Simulation summary

Compound	Symmetry	System	Theory	Remark	Result	experiment
rhombohedral Mn5Al8	-	Ir at the Mn position (Ir(Mn)) (next to 3 Al and 9 Mn), 1 in 10	r²SCAN	-	density of states within about 0.4 eV of the Fermi level 0.530 states/eV per atom; spin polarisation near the Fermi level -27.98 %; largest spin moment on one atom 3.307 μB	-
(110)-oriented Y2PdGa surface	Fm-3m, No. 225	5.0 Å film	r2SCAN+D3(BJ)-ATM	-	work function 3.3 eV	-
Mn	Pm-3n	(111) surface, 6.6 Å film	SCAN+rVV10	doubtful	theoretical band gap 0.0 eV	bulk Mn (β, P4132): band gap = 0 eV (metallic, no gap)
SnGe5	P21, No. 4	In at the Ge position (In(Ge)) (site 5 of 5), 1 in 20	GGA-PBEsol	-	substitution energy 0.5 eV	-
Mg4Ag4Zn7Ga	C2	far pair	GGA-PBEsol	doubtful: the cell, or its vacuum, may be too small for this result	interaction energy of the pair (negative for attraction) 0.015 eV	-
HfW3Mo4N8	Pm, No. 6	C at the N position (C(N)) (site 2 of 8), 1 in 16	r²SCAN	-	substitution energy 1.2 eV	-
Ti4NbAl11	P4mm, No. 99	Ta at the Nb position (Ta(Nb)), 1 in 4	vdW-DF-C09	doubtful: it includes the strain energy of another functional's geometry	substitution energy 0.2 eV	-
RaHN	I4mm	neutral H interstitial, 24-atom cell	r²SCAN	-	largest shift of a host atom 0.161 Å	-
ZB indium(III) arsenide	-	Nb at the In position (Nb(In)), 6.25% Nb	SOGGA11	-	net spin moment of the cell 1.926 μB; largest spin moment on one atom 1.003 μB	-
PdSn4	Ccce, No. 68	-	r²SCAN	-	lattice constant a 6.466 Å; lattice constant b 11.61 Å; lattice constant c 6.447 Å; density 7.980 g/cm³; mean distance to the nearest neighbour 2.805 Å; mean distance from Pd to its 8 nearest neighbours 2.808 Å	a = 6.442, b = 11.445, c = 6.389 Å (diffraction, on the paper's own axes)
Ca4IrPt	C2/c, No. 15	-	MS-PBEl	-	density of states within about 0.4 eV of the Fermi level 0.432 states/eV per atom	-
(110)-oriented HfPd2Ag surface	P4/mmm, No. 123	7.2 Å film	r2SCAN+SOC	doubtful	density of states within about 0.2 eV of the Fermi level 0.424 states/eV per atom	-
Ba8Au2AgP	P2/m, No. 10	neutral Au vacancy defect (Vac(Au)), 24-atom cell	GGA-PBEsol	-	mean outward shift of the defect site's first shell of neighbours 0.042 Å; largest shift of a host atom 0.066 Å	-
(111)-oriented RhNi3 surface	Pm-3m, No. 221	8.2 Å film	HSE	-	net magnetic moment 1.0 μB/atom	-
Y2GeSb	Cmcm, No. 63	-	GGA-PBEsol	without LO-TO splitting	highest zone-center phonon frequency 208 cm-1	-
Sc2PAs	R-3m, No. 166	-	r²SCAN	-	lattice constant a 3.813 Å; lattice constant c 18.71 Å; density 4.139 g/cm³; mean distance to the nearest neighbour 2.685 Å; shortest distance between two atoms 2.671 Å	-
SnSi3	P3m1, No. 156	neutral Si self-interstitial (Si(i)), 48-atom cell, Si-rich	BEEF-vdW	doubtful: it includes the strain energy of another functional's geometry	formation energy 2.2 eV	-
Sc3Ni8Sn	Cm, No. 8	-	r²SCAN	-	density of states within about 0.4 eV of the Fermi level 0.832 states/eV per atom	-
Sr3SiO5 (strontium oxyorthosilicate)	P4/ncc, No. 130	H at the O position (H(O)) (5-fold site), 1 in 20	r²SCAN	-	substitution energy 6.5 eV	-
(110)-oriented YZr2Ga surface	Cmcm, No. 63	12.5 Å film	HSE12s	doubtful: it includes the strain energy of another functional's geometry	surface energy 1.6 J/m2	-
YPo	Fm-3m, No. 225	Bi at the Po position (Bi(Po)), 25% Bi	vdW-DF2	-	density of states within about 0.4 eV of the Fermi level 0.604 states/eV per atom	-
heterogenite-3R (HCoO2)	-	neutral Co vacancy defect (Vac(Co)), 64-atom cell	GGA-PBEsol	doubtful: the moment doesn't fit the electron count, so bands are partly filled on this k-mesh	net spin moment of the cell 1.556 μB; largest spin moment on one atom 0.214 μB	-
MnGaAl	P42/mmc	neutral Ga vacancy, 24-atom cell, from the pure elements	GGA-PBEsol	-	formation energy 3.2 eV	-
V3Al	Pm-3n	Nb substituting for Al, 1 in 8	r2SCAN+D3(BJ)-ATM	-	density of states within about 0.4 eV of the Fermi level 1.278 states/eV per atom	-